First-principles data

| formula | space group | case | experimental value | method | volume [Å^3/atom] |
|---|---|---|---|---|---|
| Ba₃Mg₂Cu₂P₄ | P-3m1, no. 164 | - | - | hybrid DFT (HSE06) | 24.2 |
| NiPtH6 | R-3 | - | - | DFT-PBEsol | 7.0 |
| La₂AuCu | Pm, no. 6 | - | - | DFT-PBEsol | 25.4 |
| ZrSe₃ | P2₁/m, no. 11 | [010] axis strained uniaxially by -1% | unstrained ZrSe3 (P21/m): volume = 23.89 Å³/atom (diffraction) | optPBE-vdW | 25.0 |
| SiAsH | P3m1, no. 156 | - | - | SevenNet-0+D3(BJ) (machine-learned potential) | 19.1 |
| ZrNbC | P-62m, no. 189 | - | - | SCAN+rVV10 | 14.0 |
| YLuNb₂O₈ | I-4, no. 82 | - | - | hybrid DFT (HSE06) | 12.1 |
| KRuF6 | P312 | - | - | hybrid DFT (HSE06) | 19.5 |
| Heusler Pd₂InMg | - | - | - | DFT (r2SCAN) | 16.6 |
| ZnHgTi₂O₆ | R3, no. 146 | - | - | vdW-DF3-opt2 | 11.3 |
| MgHfPd₂ | Fm-3m, no. 225 | - | - | DFT (r2SCAN) | 16.9 |
| SrMgPdSi₂ | I-4m2, no. 119 | - | - | DFT-PBEsol | 19.3 |
| SrNiRuGe₂ | I-4m2, no. 119 | -1.5% (001) biaxial strain | - | hybrid DFT (HSE06) | 18.2 |
| NiAs-type BaO | P6₃/mmc, no. 194 | +1% (10-10) biaxial strain | - | PET-OMAD-S+D3(BJ) (machine-learned potential) | 19.7 |
| K2Na2OSe | P4mm | +0.8% biaxial strain in the (100) plane | - | DFT-PBEsol | 22.5 |
| HfSTe | P-3m1, no. 164 | - | - | rVV10 | 26.7 |